{"compound": "Au2ZnSiS4", "space_group": "I-4", "method": "HSE", "energy of formation [eV per atom]": -0.43}
{"compound": "TiO2(B)", "system": "under uniaxial strain of -0.5% in the [010] direction", "lab value": "unstrained TiO2 (rutile, P42/mnm): static permittivity = 100 (298 K)", "method": "r²SCAN", "static permittivity": 29.1}
{"compound": "Sn2OF2", "space_group": "C2/m", "method": "r2SCAN+rVV10", "theoretical smallest direct gap [eV]": 2.774}
{"compound": "Fe2NiB2", "space_group": "P2/m", "method": "GGA-PBEsol", "volume [Å³ per atom]": 8.4}
{"compound": "Ruddlesden-Popper Ba2ZrO4", "space_group": "I4/mmm", "system": "at a pressure of 6 GPa", "lab value": "Ba2ZrO4 (I4/mmm) at ambient pressure: volume = 17.16 Å³/atom (diffraction)", "method": "r2SCAN+D3(BJ)", "volume [Å³ per atom]": 16.1}
{"compound": "NaAuI2", "space_group": "P63/mmc", "method": "r2SCAN0", "theoretical smallest direct gap [eV]": 4.607}
{"compound": "Co4Ni", "space_group": "Immm", "method": "PET-OMat-S (machine-learned potential)", "remark": "without LO-TO splitting", "top optical phonon [cm⁻¹]": 243}
{"compound": "HfNb4", "space_group": "R-3m", "method": "HSE", "lowest optical phonon at the zone centre (negative if imaginary) [cm⁻¹]": 82.97}
{"compound": "ZrPtSe2Te2", "space_group": "P3m1", "method": "r2SCAN+D3(BJ)", "remark": "without LO-TO splitting", "top optical phonon [cm⁻¹]": 243}
{"compound": "L10 CoPt", "system": "under uniaxial strain of +1.2% in the [110] direction", "lab value": "unstrained CoPt (P4/mmm): volume = 13.34 Å³/atom (diffraction)", "method": "LAK", "volume [Å³ per atom]": 14.0}
{"compound": "Sc2SSeTe", "space_group": "P2_1/m", "method": "rVV10", "energy of formation [eV per atom]": -1.59}
{"compound": "CaLaAl2Si2", "space_group": "P-3m1", "method": "PET-OMAD-S (machine-learned potential)", "elastic constant C44 [GPa]": 46.11, "Poisson's ratio (Hill average)": 0.245, "longitudinal speed of sound in a polycrystal [km/s]": 5.572, "transverse speed of sound in a polycrystal [km/s]": 3.239, "elastic Debye temperature [K]": 382.2}
{"compound": "Pt4CuAl3", "space_group": "P4/mmm", "method": "optB86b-vdW", "volume [Å³ per atom]": 14.3}
{"compound": "wolframite InTaO4", "space_group": "P2/c", "system": "-0.5% uniaxial strain along [010]", "lab value": "unstrained InTaO4 (P2/c): volume = 11.98 Å³/atom (diffraction)", "method": "PET-MAD-S 1.6 (machine-learned potential)", "volume [Å³ per atom]": 12.0}
{"compound": "Ta4Cr3RuN4", "space_group": "I4mm", "method": "r²SCAN", "remark": "doubtful", "density of states within about 0.4 eV of the Fermi level [states/eV per atom]": 0.447}
{"compound": "PdPtAgAl", "space_group": "I4/mmm", "method": "HSE", "lowest optical phonon at the zone centre (negative if imaginary) [cm⁻¹]": 84.29}